Calculated properties

crystal & symmetry & system & functional & remark & result & measured \\
\hline
FeO & P4$_{2}$/mmc & - & optB88-vdW & not the ground state & volume 10 Å³/atom & FeO (R-3m): volume 10.04 Å³/atom (12 K, diffraction) \\
SnH & P4$_{2}$/mmc & - & DFT (PBE) & - & density of states within about 0.2 eV of the Fermi level 0.281 states/eV per atom; mean Fermi velocity 9.661 10⁵ m/s & - \\
rock-salt EuTe & - & - & DFT (PBEsol) & - & largest spin moment on one atom 7.034 μB & ordered moment 6.94 μB (NaCl type, for Eu, extrapolated to 0 K) \\
pyrite-type MgTe$_{2}$ & Pa$\bar{3}$ & +3% biaxial (111) strain at constant perpendicular cell length & DFT (PBEsol) & - & lowest optical phonon at the zone centre (negative if imaginary) 52.37 cm⁻¹ & - \\
YCr4Al8 & I4/mmm & - & DFT (PBE) & - & lattice constant a 8.929 Å; lattice constant c 5.054 Å & a = 8.94, c = 5.12 Å (CeMn4Al8 type) \\
V$_{3}$Fe$_{3}$Sn$_{2}$ & P$\bar{6}$m2 & - & optB88-vdW & - & magnetic moment 0.6 μB/atom & - \\
Pb$_{2}$CdCl$_{6}$ & P3m1 & - & rev-vdW-DF2 & - & lowest optical phonon at the zone centre (negative if imaginary) 19.74 cm⁻¹ & - \\
Ge2SbAuTe5 & P3m1 & -1% biaxial strain in the (0001) plane & DFT-LDA & - & density of states within about 0.2 eV of the Fermi level 0.642 states/eV per atom & - \\
Nb$_{7}$CrN$_{8}$ & P$\bar{3}$m1 & - & DFT (PBEsol) & - & density 8.206 g/cm³; mean distance to the nearest neighbour 2.171 Å; lattice constant a 5.766 Å; lattice constant c 5.723 Å; mean distance from the Nb site to its 6 nearest neighbours 2.203 Å & - \\
In$_{2}$GaP$_{3}$ & Imm2 & uniaxial strain ε = -0.8% along [010] & DFT (PBEsol) & without LO-TO splitting & highest zone-center phonon 363 cm-1 & - \\
Mo2S3Te & P3m1 & P3m1 order with 20% unlike pairs & DFT (PBE) & - & calculated band gap 0.3 eV & - \\
marcasite FeS$_{2}$ & Pnnm & uniaxial strain ε = -0.8% along [001] & PBE0 & - & calculated smallest direct gap 3.455 eV & - \\
Co$_{5}$Pd$_{3}$ & Pm & (100) plane strained biaxially by -1% & DFT (PBEsol) & - & longest distance from Pd to its first shell of neighbours 2.765 Å; strain normal to the (100) plane 0.862 % & - \\
ordered Ge$_{0.25}$Si$_{0.75}$O$_{2}$ & C2/m & (100) plane strained biaxially by -1.5% & DFT (PBEsol) & - & calculated smallest direct gap 4.162 eV & - \\
Zr5Al2C3 & R-3m & -1.6% biaxial strain in the (11-20) plane & DFT (PBEsol) & - & volume 16 Å³/atom & - \\
TiPtAl$_{2}$ & Fm$\bar{3}$m & - & PET-OMat-S (machine-learned potential) & - & lowest optical phonon at the zone centre (negative if imaginary) 128.9 cm⁻¹ & - \\